Calculated properties

HSE gives rock-salt lanthanum monoxide (+3% (001) biaxial strain) a calculated band-gap energy of 0.0 eV. Experimentally, unstrained LaO (NaCl type, Fm-3m) has a band gap of 0 eV (metallic, no gap).
r²SCAN gives In2Ga3P3Bi2 (space group R3m, No. 160) (using the In2Ga3As3Bi2 cell parameters) a calculated band-gap energy of 0.0 eV.
HSE gives Fe2CrCSn (space group P4/mmm, No. 123) (+3% axial strain in the [001] direction) a calculated band-gap energy of 0.0 eV.
HSE predicts that Al6P3As2Sb (space group P-4m2, No. 115) has a calculated band-gap energy of 1.3 eV.
GW (G0W0 from PBE) predicts that the potassium lithium telluride KLiTe (space group P4/nmm, No. 129) has a calculated band-gap energy of 3.9 eV.
PBEsol+DMFT gives intermetallic Ti6HfV2In3 (space group Cmmm, No. 65) a calculated band-gap energy of 0.0 eV.
HSE06+D3(BJ) gives the copper tin chloride Cu2SnCl6 (space group R3, No. 146) (-3% (0001) biaxial strain) a calculated band-gap energy of 2.4 eV.
HSE gives intermetallic Y4AgCd (space group P4/mmm, No. 123) a calculated band-gap energy of 0.0 eV.
HSE gives Fe3Ag3O4 (space group R-3m) (on the lattice of Ag3Au3O4) a calculated band-gap energy of 0.0 eV.
GGA-PBEsol predicts that gallium(II) sulfide (GaS) (space group Pnnm, No. 58) has a calculated band-gap energy of 1.9 eV. In the lab, GaS (P63/mmc) shows a band gap of 2.5 eV.
HSE predicts that MgIn2GeO6 (space group R-3, No. 148) has a calculated band-gap energy of 3.7 eV.
DD-RSH-CAM predicts that 4H-SnS2 (space group P63mc) (at 6 GPa) has a calculated band-gap energy of 1.8 eV. Measurements on SnS2 (4-layer polytype, P63mc) at ambient pressure find a band gap of 2.22 eV (optical absorption).
HSE predicts that IrSbTe (space group P213, No. 198) has a calculated band-gap energy of 1.2 eV.
HSE gives intermetallic Mo6PtRh (space group Pm-3, No. 200) a calculated band-gap energy of 0.0 eV.
GGA-PBEsol predicts that the gadolinium rubidium potassium sulfide Gd3RbK2S6 (space group C2/m, No. 12) has a calculated band-gap energy of 1.8 eV.
HSE predicts that Cu2CdSnSeTe3 (space group Cm, No. 8) (-1.5% axial strain in the [010] direction) has a calculated band-gap energy of 0.7 eV.